Calculated properties

Within SevenNet-0 (machine-learned potential), Ti3Mg2O8 (space group C2/m) is found to have a volume of 11 Å³ per atom.

Within PET-OMat-S (machine-learned potential), LiMgAs (space group F-43m) is found to have a volume of 20 Å³ per atom.

A freestanding sheet of Pd2TeSe3 (space group P2_1) (1 layer) was studied in PBE+rVV10L (remark: doubtful), where its electron affinity equals 3.9 eV.

The (11-20) surface of TiTaAlC (space group P63mc) (7.7 Å film) was studied in PBE, where its work function equals 3.5 eV.

W substituting for Re in cubic ReO3 (space group Pm-3m) (1 in 8) was studied in RPBE (remark: doubtful: the k-mesh, or the interpolation on it, may be too coarse), where its density of states within about 0.4 eV of the Fermi level equals 0.233 states/eV per atom.

Within GFN1-xTB (tight binding), a neutral vacant W site (Va(W)) (next to 1 S and 5 Se) in WSSe (space group Cm) (24-atom cell) is found to have a computed gap between filled and empty levels of 0.000 eV.

Within AM05, a Bi-on-Mo substitution (Bi(Mo)) (next to 2 S and 4 Se) in MoSSe (space group Cm) (1 in 8) is found to have a computed gap between filled and empty levels of 0.000 eV.

A sheet of GeSb2Se2Te2 (space group R3m) (1 layer) was studied in rev-vdW-DF2 (remark: doubtful: the gap is so narrow that the bands may be crossed or inverted), where its computed smallest direct gap equals 0.289 eV.

Within PBE, WSiC2 (space group P6_3mc) is found to have an elastic constant C33 of 454.7 GPa and an elastic constant C44 of 59.55 GPa.

Within PBE+rVV10L, a sheet of In5GaTe5Se is found to have a computed band gap of 1.2 eV.

tetragonal SnO was studied in rev-vdW-DF2, where its volume equals 18 Å³ per atom. In experiments on SnO (P4/nmm), the volume is 17.46 Å³/atom (diffraction).

LaPdPt4 (space group Cmmm) was studied in PET-OMat-S (machine-learned potential), where its transverse speed of sound in a polycrystal equals 2.108 km/s and its elastic Debye temperature equals 263.7 K.

Within r2SCAN, neutral interstitial C (C(i)) in Si3CGe2 (space group P3m1) (24-atom cell) is found to have a density of states within about 0.4 eV of the Fermi level of 0.228 states/eV per atom.

Within HSE06, V2Te3 (space group R-3) is found to have a net magnetic moment of 0.8 μB per atom.

A Ge-on-P substitution (Ge(P)) (next to 1 Ga and 3 In) in GaInP2 (space group R3m) (6.25% Ge) was studied in r2SCAN+D3(BJ) (remark: doubtful: the moment doesn't fit the electron count, so bands are partly filled on this k-mesh), where its net spin moment of the cell equals 0.556 μB and its largest spin moment on one atom equals 0.125 μB.

Within PBEsol, Al3GaN4 (space group Cm) is found to have a formation energy of -1.3 eV per atom.

Within PBE, a neutral vacant Ge site (Va(Ge)) (site 5 of 5) in Sn2Ge5Si5 (space group P3m1) (36-atom cell) is found to have a mean outward shift of the defect site's first shell of neighbours of -0.224 Å and a largest shift of a host atom of 0.457 Å.

A Hf-on-Y substitution (Hf(Y)) (site 2 of 2) in NbTaY2O8 (space group C2) (1 in 4) was studied in LDA, where its net spin moment of the cell equals 1 μB and its largest spin moment on one atom equals 0.583 μB.

A Mo-on-Fe substitution (Mo(Fe)) in Co2FeAl (space group P4/mmm) (12.5% Mo) was studied in LDA, where its density of states within about 0.4 eV of the Fermi level equals 0.698 states/eV per atom, its spin polarisation near the Fermi level equals -17.15 %, its net spin moment of the cell equals 34.91 μB and its largest spin moment on one atom equals 2.662 μB.

Within LDA, the (100) surface of BaPtSi3 (space group I4mm) (4.4 Å film) (remark: doubtful: it includes the strain energy of another functional's geometry) is found to have a surface energy of 1.2 J/m².

Within PBEsol, the (11-20) surface of CdPbSeTe (space group R3m) (8.5 Å film) is found to have an electron affinity of 3.8 eV.

A neutral vacant In site (Va(In)) in Ga2InN3 (space group P6_3mc) (36-atom cell) was studied in PBEsol, where its net spin moment of the cell equals 2.999 μB and its largest spin moment on one atom equals 0.640 μB.

Neutral Cl on the Br site (Cl(Br)) in Na3Cl2Br (space group P-6m2) (24-atom cell) was studied in PBE, where its mean outward shift of the defect site's first shell of neighbours equals -0.062 Å and its largest shift of a host atom equals 0.062 Å.

Ni8Hf2As3P (space group Amm2) was studied in PET-OMat-S (machine-learned potential), where its formation energy equals -0.6 eV per atom.

The (010) surface of NiPtSi2 (space group Pmc2_1) (11.7 Å film) was studied in PBEsol (remark: doubtful: it includes the strain energy of another functional's geometry), where its surface energy equals 2.4 J/m².

Within rev-vdW-DF2, a neutral H interstitial in SnGeO2 (space group P4/nmm) (under -0.75% of biaxial strain in the (001) plane, 32-atom cell) is found to have a computed widest gap near the Fermi level of 0.870 eV and a computed gap between filled and empty levels of 0.000 eV.

zinc-blende SiGe was studied in optB86b-vdW, where its bulk modulus equals 76 GPa.

Within PBE, the (110) surface of VFeCoSi (space group F-43m) (6.0 Å film) is found to have a work function of 4.6 eV.

Na3TaNb2O9 (space group Amm2) was studied in MACE-MPA-0+D3(BJ) (machine-learned potential), where its highest zone-centre vibration of the computed cell equals 922.7 cm⁻¹.

Within PBEsol, a Ce-on-In substitution (Ce(In)) (site 2 of 2) in cubic In2O3 (1 in 16) is found to have a substitution energy of -3.9 eV.

The (100) surface of Mg6SiSnGe (space group Imm2) (4.6 Å film) was studied in PBEsol (remark: doubtful: it includes the strain energy of another functional's geometry), where its surface energy equals 0.7 J/m².

The (001) surface of KF (space group Fm-3m) (8.1 Å film) was studied in PBE+D3, where its ionization potential equals 5.9 eV. When KF (Fm-3m) is measured, the ionisation energy is 10.44 eV (photoelectric threshold).